DFT results

## Hf2Rh5Ga [Pbam], (201) surface
r²SCAN results
WF: 4.54 eV

## ThUCu4Si4 [P4/mmm], interstitial C
r²SCAN results
interstitial carbon binding energy: -1.44 eV
volume change on inserting one C atom: 6.9 Å³
total magnetic moment of the cell with one extra C atom relative to the pristine cell: 0.18 μ_B

## TiCrAs [P-62m]
r²SCAN results
ρ: 6.49 g/cc
ΔE vs. competing phases: 80 meV atom⁻¹
crystal binding energy relative to isolated atoms: 4.29 eV atom⁻¹
DOS at the Fermi level: 0.67 per eV per atom

## TeO3 [R-3c]
r²SCAN results
V/N: 11.5 Å3/atom
lab value: volume = 11.35 Å³/atom (diffraction)

## chalcopyrite BeGeN2, neutral N-site vacancy, N-rich conditions
r²SCAN results
energy of formation: 3.71 eV

## K2C2O4 [P2_1/c]
r2SCAN+rVV10 results
net magnetization: 0.00 μ_B/atom

## Hg3Cd2 [Fdd2]
r2SCAN+rVV10 results
net magnetization: 0.00 μ_B/atom

## FeSbSe [P2_1/c]
r²SCAN results
V/N: 18.0 Å3/atom

## Ni7Si3 [C2/m]
r2SCAN+rVV10 results
incompressibility: 224 GPa

## Pt7Cd [Fm-3m], (331) face
r²SCAN results
specific surface energy: 1.76 J m⁻²

## KB6 [Pm-3m]
r²SCAN results
V/N: 10.7 Å3/atom

## LaScTeO6 [P-31c]
HSE results
calculated smallest valence-to-conduction band separation at the same k-point: 5.45 eV